compound & space group & case & functional & remark & result & measured \\
\hline
alpha-aluminium & - & - & PBE+D3 & - & DOS near E$_{F}$ (about ±0.2 eV) 0.375 states/eV per atom; mean carrier speed at the Fermi energy 14.93 10⁵ m/s & - \\
AlYN$_{2}$ & P3m1, trigonal & constrained to the InAlN$_{2}$ lattice & PET-OMAD-S (machine-learned potential) & - & lowest optical phonon frequency at Γ (imaginary shown as negative) 132.7 cm-1 & - \\
lithium niobite (LiNbO$_{2}$) & P3m1, trigonal & - & PBE+D3(BJ) & - & volume per atom 10 Å³/atom & LiNbO2 (P63/mmc): volume 9.66 Å³/atom (diffraction) \\
lead metagermanate (PbGeO$_{3}$) & R32, rhombohedral & - & PBE+D3 & - & directionally averaged hole effective mass (harmonic mean) 0.798 m_0 & - \\
Fe$_{4}$Ir$_{4}$La$_{3}$B$_{6}$ & Fmm2, orthorhombic & - & SevenNet-0 (machine-learned potential) & without LO-TO splitting & highest Γ-point phonon frequency 598 cm-1 & - \\
europium iron arsenide (EuFe$_{2}$As$_{2}$) & I4/mmm, tetragonal & - & GGA-PBEsol & - & net magnetization 1.4 μ_B/atom & EuFe2As2 (Fmmm): saturation moment per atom 1.4 μB (in a saturating field, along c, 2 K, SQUID magnetometry) \\
CoFe & P-3m1 & -0.5% biaxial strain in the (10-10) plane & MACE-MPA-0 (machine-learned potential) & - & strain energy 0.311 meV atom⁻¹; average in-plane stress (σ$_{xx}$ + σ$_{yy}$)/2 (tensile > 0) -0.945 GPa & - \\
beta-copper tetraiodomercurate & - & +2.4% uniaxial deformation along [110] & GLLB-SC & - & directionally averaged hole effective mass (harmonic mean) 0.545 m_0 & - \\
anatase (titanium(IV) oxide) & - & -2% equibiaxial strain in (110) & RPBE & without LO-TO splitting & highest Γ-point phonon frequency 602 cm-1 & unstrained TiO2 (anatase, I41/amd): highest zone-centre phonon 639 cm⁻¹ (powder, Raman) \\
Ga$_{2}$AlN$_{3}$ & Cm, monoclinic & - & r²SCAN & doubtful: it includes the strain energy of another functional's geometry & energy relative to the ordered Cc structure 3.554 meV atom⁻¹ & - \\
Pd3Cu & I4/mmm & - & GGA-PBE & - & DOS near E$_{F}$ (about ±0.2 eV) 1.262 states/eV per atom; mean carrier speed at the Fermi energy 2.439 10⁵ m/s & - \\
NaMoO2 & R-3m & +1.2% biaxial strain in the (0001) plane & r²SCAN & - & DOS near E$_{F}$ (about ±0.2 eV) 0.275 states/eV per atom; mean carrier speed at the Fermi energy 6.342 10⁵ m/s & - \\
MoTiCN & P3m1, trigonal & +1% [0001] uniaxial strain, lateral dimensions fixed & SCAN & - & DOS near E$_{F}$ (about ±0.2 eV) 0.885 states/eV per atom; mean carrier speed at the Fermi energy 2.648 10⁵ m/s & - \\
tetragonal lead(II) titanate & P4mm, tetragonal & +1.5% uniaxial deformation along [110] & GGA-PBE & - & calculated VBM–CBM gap 2.0 eV & - \\
Zn$_{2}$MgPAs & P3m1, trigonal & - & GGA-PBEsol & - & mass per unit volume 4.853 g cm⁻³; mean NN distance 2.513 angstrom; lattice constant a 3.968 angstrom; cell length c 6.549 angstrom; ⟨d⟩ from the Zn site to its 7 NNs 2.630 angstrom & - \\
BaSb$_{2}$ & Pa$\bar{3}$, cubic & - & GGA-PBE & - & lowest optical phonon frequency at Γ (imaginary shown as negative) -27.16 cm-1 & - \\